1. Hf8In4N5(0001) [P-6m2]: r2SCAN work function 4.04 eV
2. Ta12Ge2C11 [P-3m1]: r2SCAN mean surface energy of the equilibrium shape 1.10 J/m², share of the equilibrium shape on its main form of face 50 %, flatness of the equilibrium shape 2.78, elongation of the equilibrium shape 1, sphericity of the equilibrium shape 0.71, formation energy of a 5 nm particle -0.470 eV per atom
3. columbite-type MgV2O6 [Pbcn]: r2SCAN shear modulus 67 GPa, Young's modulus 174 GPa
4. TiWO4 [I41md]: r2SCAN density 7.50 g/cm³, energy above competing phases 89 meV/atom, cohesive energy 6.61 eV/atom, states at Fermi level 0.24 per eV per atom
5. Mn2Rh3Bi [P-3m1]: r2SCAN volume 15.7 Å³/atom
6. FeAlN [P4/mmm]: r2SCAN formation energy -0.74 eV/atom
7. Ti2CN(001) [P4/nmm], slab: large: the study of adsorption in BEEF-vdW (on RPBE's structures) spread of the adsorption energy of H over BEEF-vdW's ensemble 0.13 eV
8. K3Gd3O5NH [C2/m]: HSE06 theoretical least direct gap 4.13 eV, theoretical band gap with spin-orbit coupling 4.09 eV, density 5.50 g/cm³, energy above competing phases 33 meV/atom
9. vacancy-ordered double perovskite K2TiCl6 [Fm-3m]: r²SCAN+rVV10 volume 25.2 Å³/atom; vs experimental value: volume = 26.08 Å³/atom (diffraction)
10. HgCdZn2Ti9N8 [P2/m]: r2SCAN theoretical band gap 0.00 eV
11. TaB(111) [Pnma]: r2SCAN surface energy 3.50 J/m2
12. LiNbF6 [R-3]: r²SCAN+rVV10 shear modulus 23 GPa, Young's modulus 51 GPa
13. Na2ZrO3 [C2/c]: G0W0 with spin-orbit coupling theoretical band gap 7.13 eV
14. tusionite (MnSn(BO3)2): r²SCAN+U formation energy -2.38 eV/atom
15. Mg16Cd7Sb2Te23(100) [P1]: r2SCAN surface energy 0.30 J/m2
16. MgPtSc8Te8 [R-3]: r2SCAN formation energy -1.28 eV/atom
17. Mn3GeC(310) [Pm-3m]: r2SCAN work function 4.21 eV
18. Tl3VO4 [Imm2]: HSEsol volume 19.2 Å³/atom
19. Zn3TeO6(12-32) [R-3]: r2SCAN surface energy 1.05 J/m2
20. In3GaP4(114) [P-4m2]: r²SCAN+rVV10 ionization energy 5.45 eV
21. NaSbO2(OH)2 [P-1]: r²SCAN+rVV10 volume 10.9 Å³/atom
22. SrHf2(CN2)5 [Pmmm], (120) surface: r2SCAN surface energy 0.41 J/m2
23. La12Ru36Si23N [P-6m2]: r2SCAN net magnetic moment 0.00 μB/atom
24. Li7TlAg32F40(110) [P4]: r2SCAN surface energy 0.46 J/m2
25. AcHf2N3 [P-3m1]: r2SCAN theoretical band gap 0.00 eV
26. KBi2 [C2/m]: r²SCAN+rVV10 formation energy -0.32 eV/atom
27. HfSnSeS2 [Pnma]: r²SCAN+rVV10 net magnetic moment 0.00 μB/atom
28. Ni2CuAl [Fm-3m], (110) surface: the study of adsorption in HSE06+D4 (starting from r²SCAN's structures) adsorption energy of COOH by HSE06+D4 -1.89 eV, adsorption energy of HCOO by HSE06+D4 -2.22 eV, adsorption energy of COOH less that of HCOO by HSE06+D4 0.33 eV
29. CoTe3 [Pnnm], (010) surface, slab: large: r2SCAN adsorption energy of COOH by r2SCAN -0.12 eV, adsorption energy of HCOO by r2SCAN -0.28 eV, adsorption energy of COOH less that of HCOO by r2SCAN 0.16 eV
30. La2CuRhO6 [P21/c]: r²SCANh formation energy -2.34 eV/atom
31. Li3InSb2 [I-42d]: r²SCAN+rVV10 static permittivity that screens a point charge 16.3
32. Ta3Cr3C [Fd-3m]: r2SCAN formation energy -0.21 eV/atom